compound  space group  method  volume [Å³/atom]  measured
TcI3  Pmmn, orthorhombic  r2SCAN+rVV10  34  -
NaFe2V3O8  P43212, tetragonal  r2SCAN+U  11  -
Sc18C2O6N9H  Pmmm  r2SCAN  11  -
Na3PO4  Pmn21, orthorhombic  PBEsol  14  -
CuPt2TiO7  P-1, triclinic  r2SCAN+U  11  -
Ca3BSb  Pm-3m, cubic  r2SCAN  27  -
LaSnTe  P4/nmm  r2SCAN+rVV10  31  -
NaSrLaZn3O6  P212121, orthorhombic  r2SCAN  13  -
AlCr6Rh3O24  R3, rhombohedral  r2SCAN+U  14  -
MgNbN2  I41/amd, tetragonal  r2SCAN  10  -
Mg3VS4  P63/mmc  r2SCAN+rVV10  17  -
YScTe2  R-3m, rhombohedral  r2SCAN  27  -
BeSc2TiO6  Pnma  r2SCAN  10  -
B4As3P  P-4m2, tetragonal  HSE06  13  -
RbMn4O8  P21/m, monoclinic  r2SCAN  11  -
CaMg18BeSe19S  P3m1, trigonal  r2SCAN+rVV10  20  -
Tl2In  P63/mmc, hexagonal  optB86b-vdW  29  -
BeAl2Ta2O9  Cc, monoclinic  r2SCAN  10  -
Li2Te  P63/mmc, hexagonal  HSE06+D3  21  Li2Te (Fm-3m): volume 22.93 Å³/atom (diffraction)
Cd3Sn  P63/mmc, hexagonal  r2SCAN+rVV10  23  -
YInN2  R-3m  r2SCAN  14  -
NdRhTe  F-43m, cubic  r2SCAN+rVV10  24  -
BeB2O4  Cc, monoclinic  r2SCAN  7  -
Zr2MoC3  P-3m1, trigonal  r2SCAN  12  -
InAlO2  Fd-3m, cubic  r2SCAN  16  -
La2ZnGeC6  P-6m2, hexagonal  r2SCAN  15  -
LiMgAlF6  P321, trigonal  r2SCAN  10  -
Al3BS6  P63  r2SCAN  23  -
Sc3Zr3TaN8  R-3m, rhombohedral  r2SCAN  12  -
Ra3GaN3  Pnma, orthorhombic  r2SCAN  25  -
FeRuTe2Se2  Pm, monoclinic  r2SCAN+rVV10  20  -
Ti2Nb5B  Cmcm  r2SCAN  16  -